DFT results

LDA run on ordered CsCl0.5I0.5 (space group R-3m), point defect V_{Cs}[0], 28-atom host supercell, chemical potentials taken from the elemental phases finished: defect formation energy = 4.6 eV
PBE run on Si3CGe2 (space group Cm) finished: density of states within about 0.4 eV of the Fermi level = 0.137 states/eV per atom
PET-MAD-S 1.6 (machine-learned potential) run on InAl3AsPSb2 (space group Pmm2), Si substituting for As, 1 in 4 finished: substitution energy = 1.6 eV
r2SCAN run on insoluble anhydrite (calcium sulphate) finished: volume = 13 Å³/atom; vs lab value: volume = 12.73 Å³/atom (diffraction)
PET-MAD-S 1.6+D3(BJ) (machine-learned potential) run on InGaYN3 (space group Cc) finished: shear modulus (Hill average) = 53.12 GPa, Young's modulus (Hill average) = 141.9 GPa, highest zone-centre vibration of the computed cell = 669.4 cm⁻¹
PBEsol+D3(BJ) run on AlGa2InO6 (space group R3), point defect Cd_{Al}, sublattice concentration 1/4 (remark: doubtful: it includes the strain energy of another functional's geometry) finished: substitution energy = 7.1 eV
PBEsol run on In2AgNa3 (space group Fd-3m), point defect Au_{Ag}, sublattice concentration 1/4 finished: density of states within about 0.4 eV of the Fermi level = 0.343 states/eV per atom
PBE run on Ni2Pd2PtFe (space group C2), (1 0 0)-oriented surface, 6.5 Å slab finished: density of states within about 0.2 eV of the Fermi level = 1.137 states/eV per atom, spin polarisation near the Fermi level = -68.41 %, largest spin moment on one atom = 3.167 μB
SevenNet-l3i5 (machine-learned potential) run on BaZnAsF (space group P4/nmm), neutral F vacancy, 32-atom cell, from the pure elements finished: defect formation energy = 5.1 eV
LDA run on Si3GeSn2 (space group P3m1), point defect Sn_{Ge}[0], 24-atom host supercell, chemical potentials taken from the elemental phases (remark: doubtful: it includes the strain energy of another functional's geometry) finished: defect formation energy = 0.3 eV
LDA run on Mg4S3Te (space group P3m1), I substituting for Te, 1 in 4 finished: calculated widest gap near the Fermi level = 1.230 eV, calculated gap between filled and empty levels = 0.000 eV
HSE06@PBE run on SnGeS2, Al substituting for Sn in a sheet, 25% Al (remark: doubtful) finished: electron affinity = 4.0 eV